{"compound": "NaCl-type lanthanum monosulfide", "system": "(001) plane strained biaxially by +2%", "method": "r2SCAN", "atomic volume [Å³ per atom]": 26.4, "expt.": "unstrained LaS (Fm-3m): volume 24.24 Å³/atom (diffraction)"}
{"compound": "Hf3ZrN4", "space_group": "Pm-3m", "method": "r2SCAN", "atomic volume [Å³ per atom]": 11.7}
{"compound": "lithium fluoride", "system": "under 5 GPa", "method": "PBEsol", "atomic volume [Å³ per atom]": 7.6, "expt.": "LiF (Fm-3m) at ambient pressure: volume 8.17 Å³/atom (diffraction)"}
{"compound": "LaNi2P2", "space_group": "I4/mmm", "method": "PBEsol", "atomic volume [Å³ per atom]": 14.9, "expt.": "volume 15.47 Å³/atom (diffraction)"}
{"compound": "TiPtSi", "space_group": "F-43m", "method": "PBEsol", "atomic volume [Å³ per atom]": 16.6}
{"compound": "WMo3", "space_group": "P4/mmm", "method": "PBE", "atomic volume [Å³ per atom]": 15.8}
{"compound": "SrGaSnH", "space_group": "P3m1", "system": "(0001) plane strained biaxially by +1.6%", "method": "PBEsol", "atomic volume [Å³ per atom]": 21.7, "expt.": "unstrained SrGaSnH (P3m1): volume 22.59 Å³/atom (diffraction)"}
{"compound": "indium(III) phosphide", "system": "under 6 GPa", "method": "PET-OMAD-S (machine-learned potential)", "atomic volume [Å³ per atom]": 23.5, "expt.": "InP (F-43m) at ambient pressure: volume 25.03 Å³/atom (diffraction)"}
{"compound": "TiTaC2", "space_group": "R-3m", "method": "PBEsol", "atomic volume [Å³ per atom]": 10.5}
{"compound": "β-cristobalite SiO2", "space_group": "I-42d", "system": "-1.5% biaxial strain in the (001) plane", "method": "PBEsol", "atomic volume [Å³ per atom]": 14.8, "expt.": "unstrained SiO2 (P3121): volume 12.58 Å³/atom (diffraction)"}
{"compound": "Ti2NbMoN4", "space_group": "Cmmm", "method": "r2SCAN", "atomic volume [Å³ per atom]": 10.0}
{"compound": "Cu3OI", "space_group": "Pm-3m", "method": "MACE-MPA-0 (machine-learned potential)", "atomic volume [Å³ per atom]": 15.7}